Computed values

- cubic ScHfIrCu (space group F-43m): r²SCAN electron-phonon mass enhancement parameter λ 0.579, electron mean free path at 300 K 3.304 nm
- CoCN2 (space group P63/mmc): r²SCAN formation energy per atom 0.2 eV/atom
- Mo (space group Im-3m), -3% uniaxial strain along [001]: PET-MAD-S 1.6 (machine-learned potential) average volume per atom 16 Å³ per atom [expt.: unstrained Mo (Im-3m): volume 15.58 Å³/atom (diffraction)]
- NbW3 (space group P4/mmm): SOGGA min. optical phonon freq. at Γ (imag. as negative) 132.9 1/cm
- tetragonal Ir2CoNiGe8 (space group I4/mmm): r²SCAN formation energy per atom -0.1 eV/atom
- orthorhombic ordered Hf2Te0.5S0.5 (space group Amm2): SevenNet-l3i5 (machine-learned potential) maximum phonon frequency at Γ (simulation cell) 315.8 1/cm
- NbWAl (space group Imma): DFT-LDA DOS within ~0.2 eV of EF 0.658 states/eV per atom
- SnGeSi (space group P3m1), -2% biaxial strain in the (0001) plane: r²SCAN (remark: doubtful: the gap is so narrow that the bands may be crossed or inverted) theoretical bandgap 0.0 eV
- monoclinic TiNbTaN3 (space group Cm): MS-PBEl DOS within ~0.2 eV of EF 0.521 states/eV per atom
- hexagonal WRu3 (space group P6_3/mmc): TM DOS within ~0.2 eV of EF 1.063 states/eV per atom
- CdSn3Se4 (space group Pm-3m): r²SCAN formation energy per atom -0.5 eV/atom
- BeHg3Te4 (space group P3m1): GGA-PBEsol average volume per atom 31 Å³ per atom
- orthorhombic ZrSnO4 (space group Cmmm), under 8 GPa: HSE theoretical smallest valence-to-conduction band gap at the same k-point 4.204 eV
- tetragonal Cu2Al (space group P4/nmm): r²SCAN+SOC DOS within ~0.2 eV of EF 0.359 states/eV per atom
- cubic Ni4N, under biaxial strain of -2.4% in the (001) plane: GGA-PBEsol (remark: without LO-TO splitting) ω_max(Γ) 674 1/cm
- tetragonal ordered Cd0.2Hg0.4Zn0.4Se (space group I-4m2): Stillinger-Weber (force field) c44 26.20 GPa, Hill-averaged Poisson ratio 0.315, vL (polycrystal) 3.660 km s⁻¹, polycrystalline transverse sound velocity 1.902 km s⁻¹, Debye temperature from elastic constants 214.5 K
- rhombohedral Rb3YCl6 (space group R-3), same cell size and shape as Rb3YBr6: HLE16 mean high-frequency relative permittivity 1.932, direction-averaged n(0) 1.390, extraordinary minus ordinary refractive index 0.017
- NiFe5 (space group P2/m): GGA-PBEsol (remark: doubtful) min. optical phonon freq. at Γ (imag. as negative) 125.4 1/cm
- monoclinic ordered Zr2PSe1.5S0.5 (space group Pm), uniaxial ε_[100] = -2.25%, ε⊥ = 0: rVV10 (remark: doubtful) DOS within ~0.2 eV of EF 0.359 states/eV per atom
- monoclinic ordered In0.5Ga0.5As0.25Sb0.25P0.5 (space group Pm), under 2 GPa: HSE average volume per atom 25 Å³ per atom
- tetragonal Ag2Cu2InSn (space group I4mm): MACE-MPA-0 (machine-learned potential) (remark: without LO-TO splitting) ω_max(Γ) 156 1/cm
- rhombohedral ordered ZnS0.25Se0.5Te0.25 (space group R3m): r²SCAN average volume per atom 23 Å³ per atom
- rhombohedral GaSiP (space group R3m): GGA-PBEsol c33 193.6 GPa, c44 46.52 GPa, Hill-averaged Poisson ratio 0.235, estimated Vickers hardness (empirical correlation) 8.381 GPa, vL (polycrystal) 6.717 km s⁻¹, polycrystalline transverse sound velocity 3.951 km s⁻¹
- monoclinic ordered PbGe0.5Si0.5O4 (space group C2/m): BEEF-vdW formation energy per atom -1.3 eV/atom